First-principles data

vdW-DF2 gives ZrCuSn (11-20) (P-6m2, #187) (thickness t = 8.8 Å) a density of states N(E) averaged over approximately E_F ± 0.2 eV of 0.631 states/eV per atom.
PBEsol predicts that a neutral Sb vacancy in Nb3Sb (Pm-3n) (32-atom cell) has a density of states N(E) averaged over approximately E_F ± 0.4 eV of 0.963 states/eV per atom.
r2SCAN predicts that a Pd(Nb) center in L10 NbIr (1/16 substitution) has a density of states N(E) averaged over approximately E_F ± 0.4 eV of 0.733 states/eV per atom.
In experiments on bulk Li2ZrO3 (C2/c), the smallest direct gap is 5.5 eV (powder, UV-vis diffuse reflectance). r2SCAN gives Li2ZrO3 (010) (Cmmm, #65) (thickness t = 19.0 Å) a theoretical smallest valence-to-conduction band gap at the same k-point of 4.623 eV.
MACE-MPA-0 (machine-learned potential) gives RbInBr2 (C2/c) (remark: doubtful: it relaxed to a cell whose proportions differ from the given one's by over 8%) a ΔH_f of -1.35 eV/atom.
r²SCAN+rVV10 gives a neutral Ti(Sr) center in ordered SrZr0.5Ti0.5O3 (C2/m, #12) (30-atom host supercell) a net spin magnetization integrated over the cell of 2 μB and a highest spin magnetic moment among all atomic sites of 0.791 μB.
r2SCAN predicts that the (100) surface of PbClI (P4/nmm) (14.2 Å film) has a valence band maximum below the vacuum level of 6.64 eV.
r²SCAN+rVV10 gives PtNi2Sn4 (10-11) (R-3m, #166) (thickness t = 10.7 Å) a work function Φ of 4.58 eV.
PET-OMat-S (machine-learned potential) predicts that SnSTe (Imma) has a ΔH_f of -0.22 eV/atom.
PBEsol gives MoWMnAl (F-43m) an a-axis length of 6.096 angstrom, a volumetric mass density of 10.61 g/cm³, an average nearest-neighbor distance of 2.639 angstrom and an average distance d_avg from W to the 8 nearest atoms of 2.639 angstrom.
r2SCAN predicts that a Na(Si) center in β-MoSi2 (1/18 substitution) has an a-axis length of 4.645 angstrom, a lattice constant c of 6.535 angstrom, an average nearest-neighbor distance at the 10-coordinate dopant site of 2.693 angstrom and a relative change in volume per atom of 1.984 %.
PBEsol+DMFT predicts that Mg2FeRh4Ge (P4/mmm, #123) has a largest lasting magnetic moment of any d shell in the paramagnetic regime of 3.046 μB and a largest instantaneous d-shell magnetic moment of 3.161 μB.
optB88-vdW predicts that Sn substituting for Ge (site 2 of 3) in La2Pd3ZnGe4 (C222) (1 in 12) has a density of states N(E) averaged over approximately E_F ± 0.4 eV of 0.416 states/eV per atom.
RS-DDH predicts that a Ni(Ge) center (6-fold site) in orthorhombic CaGe2O5 (1/8 substitution) has a theoretical largest gap near E_F of 3.961 eV and a theoretical energy separation between the highest filled and lowest empty states of 3.961 eV.
r2SCAN predicts that the (001) surface of β-LiSn (I41/amd) (4.3 Å film) has a work function Φ of 4.02 eV.
r²SCAN+rVV10 gives TiMo3Se5Te3 (P1, #1) an a-axis length of 3.339 angstrom, a b of 6.008 angstrom and a lattice constant c of 14.08 angstrom.
In the lab, undoped CuNbO3 (C2/m) shows a band gap of 1.89 eV (powder, diffuse reflectance). GW (G0W0 from r²SCAN) predicts that an Ag(Cu) center in CuNbO3 (P-1, #2) (1/6 substitution) has a theoretical largest gap near E_F of 1.935 eV and a theoretical energy separation between the highest filled and lowest empty states of 1.935 eV.
HSE06 predicts that a Nb(Ti) center (12-fold site) in Ti4Ga2AlGe5 (C2, #5) (1/16 substitution) has a density of states N(E) averaged over approximately E_F ± 0.4 eV of 0.350 states/eV per atom.
r2SCAN gives MnFe5Ni4 (Pmmm, #47) (remark: doubtful) a bulk modulus of 173 GPa.
r2SCAN predicts that Sr3Zn3Al (P-1) has an a-axis length of 4.687 angstrom, a b of 6.195 angstrom and a lattice constant c of 14.90 angstrom.
BEEF-vdW gives a neutral S vacancy (next to 3 Mn) in Mn2SnS6 (C2/m) (27-atom cell) (remark: doubtful: the moment doesn't fit the electron count, so bands are partly filled on this k-mesh) a net spin magnetization integrated over the cell of 19.78 μB and a highest spin magnetic moment among all atomic sites of 3.449 μB.
PBEsol gives a Sn(As) center (next to 6 In) in In5AlAs3Sb3 (Amm2, #38) (1/12 substitution) a density of states N(E) averaged over approximately E_F ± 0.4 eV of 0.372 states/eV per atom.
BLYP gives a neutral V(Ta) center in Ti3TaRu4 (P4/mmm, #123) (32-atom supercell, referenced to the pure elements) (remark: doubtful: it includes the strain energy of another functional's geometry) a defect formation energy of 0.44 eV.
PBEsol+DMFT predicts that VNi8 (101) (I4/mmm, #139) (thickness t = 9.4 Å) has a largest lasting magnetic moment of any d shell in the paramagnetic regime of 0.438 μB, a largest instantaneous d-shell magnetic moment of 1.998 μB and a quasiparticle mass renormalization of 2.085.